* SiPtGe (Pnma): LAK (remark: doubtful: it includes the strain energy of another functional's geometry) formation energy -0.16 eV/atom
* Ca3Cu2O5 (Immm), +1% biaxial strain in the (010) plane, other dimensions held: LDA theoretical band gap 0.00 eV
* tetragonal IrAlO<sub>4</sub> (I4<sub>1</sub>md, tetragonal), under 2.5 GPa pressure: PBEsol density of states within about 0.4 eV of the Fermi level 0.327 states/eV per atom
* orthorhombic GeSeTe (I2<sub>1</sub>2<sub>1</sub>2<sub>1</sub>, orthorhombic): TASK theoretical band gap 1.69 eV
* Pb3S2Te (P-3m1), P3m1 order with 33% unlike pairs: B1WC theoretical band gap 1.03 eV
* monoclinic AgCrP<sub>2</sub>S<sub>6</sub> (P2/c, monoclinic), -1.2% [001] uniaxial strain: r²SCAN+rVV10 (remark: not the ground state) net magnetic moment 0.30 μB/atom
* V4AlB5 (Amm2), at 4.5 GPa: PBEsol density of states within about 0.2 eV of the Fermi level 0.459 states/eV per atom
* Pd3Ag2 (P4/mmm): HSE06 volume 15.9 Å³/atom
* monoclinic Co<sub>2</sub>NiCu<sub>3</sub>Sn<sub>2</sub> (Pm, monoclinic), +0.5% [001] uniaxial strain: PBEsol volume 13.0 Å³/atom
* monoclinic ordered Ge<sub>1.5</sub>SnSi<sub>0.5</sub>N<sub>4</sub> (Pm, monoclinic): r2SCAN shortest distance from Si to its first shell of neighbours 1.739 Å, longest distance from Si to its first shell of neighbours 1.829 Å
* monoclinic LiCd<sub>2</sub>GaSe<sub>3</sub>S (Cm, monoclinic), Cm chemical order, 50% hetero-pairs: HSE06 formation energy -0.88 eV/atom
* CoNi3 (I4/mmm): PBEsol (remark: without LO-TO splitting) highest zone-center phonon frequency 288 cm-1
* monoclinic C<sub>2</sub>H<sub>6</sub>Cl<sub>2</sub>STe (P2<sub>1</sub>, monoclinic): rVV10 mean electron effective mass 2.38 m_e
* trigonal BaPb<sub>2</sub>Te<sub>3</sub> (P-3m1, trigonal), (0001)-plane biaxial strain: -1%: r2SCAN mean electron effective mass 0.21 m_e
* orthorhombic Ag<sub>2</sub>HgPbS<sub>2</sub>Te<sub>2</sub> (Aem2, orthorhombic): PET-OMat-S (machine-learned potential) (remark: without LO-TO splitting) highest zone-center phonon frequency 248 cm-1
* cubic SiC<sub>2</sub>N<sub>4</sub> (Pn-3m, cubic), (111)-plane biaxial strain: +2.4%: G0W0+BSE binding energy of the lowest direct exciton 2.058 eV
* trigonal CaCd<sub>5</sub>As<sub>4</sub> (P-3m1, trigonal): PBEsol volume 23.1 Å³/atom
* Ba2Ca2LiZn (Amm2): PBEsol volume 37.9 Å³/atom
* chalcopyrite AuInS<sub>2</sub>: OFR2 (remark: doubtful: it includes the strain energy of another functional's geometry) formation energy -0.36 eV/atom
* trigonal UBi<sub>2</sub>O<sub>6</sub> (P-3m1, trigonal), +3% (0001) biaxial strain, out-of-plane dimension fixed: PBEsol (remark: without LO-TO splitting) highest zone-center phonon frequency 622 cm-1
* monoclinic SbO<sub>2</sub>IF<sub>8</sub> (P2<sub>1</sub>/c, monoclinic), under 2 GPa pressure: r²SCAN+D3(BJ) volume 12.5 Å³/atom; vs experimental value: SbO2IF8 (P21/c) at ambient pressure: volume 14.60 Å³/atom (diffraction)
* tetragonal BaAu<sub>2</sub>O<sub>2</sub> (I4<sub>1</sub>/amd, tetragonal): PBEsol volume 18.6 Å³/atom
* tetragonal GeTiO<sub>3</sub> (P4mm, tetragonal), at the lattice parameters of GeZrO<sub>3</sub>: r2SCAN theoretical band gap 2.03 eV
* tetragonal Mn<sub>5</sub>Pb<sub>2</sub>Al (I4/mmm, tetragonal): HSE06 (remark: doubtful: it relaxed to a cell whose proportions differ from the given one's by over 8%) volume 20.1 Å³/atom
* tetragonal WFeNi<sub>6</sub> (P4/mmm, tetragonal), under 7.5 GPa pressure: r2SCAN net magnetic moment 0.68 μB/atom
* TiWIr6 (P-6m2): HSE06 (remark: without LO-TO splitting) highest zone-center phonon frequency 258 cm-1
* L10 VPt: PBEsol volume 13.8 Å³/atom; vs experimental value: volume 14.08 Å³/atom (diffraction)
* orthorhombic CaVCrB<sub>6</sub> (Imm2, orthorhombic), (001)-plane biaxial strain: +1.6%: PBEsol density of states within about 0.2 eV of the Fermi level 0.399 states/eV per atom, energy relative to the unstrained cell 6.290 meV/atom, mean in-plane stress, positive in tension 6.585 GPa
* orthorhombic AgHg<sub>2</sub>InSe<sub>4</sub> (Fmm2, orthorhombic): HSE06 theoretical band gap 0.38 eV
* hexagonal CrMo<sub>3</sub>C<sub>2</sub>N<sub>2</sub> (P-6m2, hexagonal): r2SCAN formation energy -0.28 eV/atom
* Pd3Si4 (C2/m), +1% biaxial strain in the (001) plane: r2SCAN density of states within about 0.2 eV of the Fermi level 0.324 states/eV per atom, mean in-plane stress, positive in tension 1.577 GPa
* CrPd6Au2 (C2/m): PBEsol+SOC net magnetic moment 0.36 μB/atom